DFT results

15R-SiC, +0.8% biaxial strain in the (11-20) plane; HSE06 hybrid DFT; volume 10 Å³/atom; vs experimental value: unstrained SiC (P3m1): volume = 10.34 Å³/atom (diffraction)
orthorhombic ZnGeN2 in Pna21, +1% uniaxial strain along [100]; r2SCAN meta-GGA; volume 11 Å³/atom; vs experimental value: unstrained ZnGeN2 (Pna21): volume = 11.40 Å³/atom (diffraction)
rubidium sodium titanium telluride (Rb2Na2TiTe4) in #21; PET-MAD-S 1.6+D3(BJ) (machine-learned potential); volume 39 Å³/atom
ferroelectric orthorhombic HfO2, +0.5% uniaxial strain along [100]; PET-OMAD-S (machine-learned potential); volume 11 Å³/atom; vs experimental value: unstrained HfO2 (P21/c): volume = 11.53 Å³/atom (diffraction)
ordered Zr0.5Ti1.5N in #74; r2SCAN meta-GGA; volume 13 Å³/atom
Rh-Sn compound RhSn2 in #140, +2% biaxial strain in the (001) plane; vdW-DF-cx; volume 20 Å³/atom; vs experimental value: unstrained RhSn2 (I4/mcm): volume = 19.37 Å³/atom (diffraction)
rubidium scandium silver chloride (Rb2ScAgCl6) in #225; r2SCAN meta-GGA; volume 28 Å³/atom
copper aluminum sulfide (CuAlS2) in #156; DFT (PBEsol); volume 16 Å³/atom; vs experimental value: CuAlS2 (I-42d): volume = 18.38 Å³/atom (diffraction)
manganese nitride (Mn6N) in #162, -1.6% biaxial strain in the (0001) plane; r2SCAN meta-GGA; volume 10 Å³/atom
ordered AlP0.4As0.6 in #119, -2% biaxial strain in the (110) plane; PET-MAD-S 1.6 (machine-learned potential); volume 21 Å³/atom
ordered AlSb0.75As0.25 in #166, at 4.5 GPa; r2SCAN+SOC; volume 21 Å³/atom
Ca4Mg2SSe5 in #12; DFT (PBEsol); volume 23 Å³/atom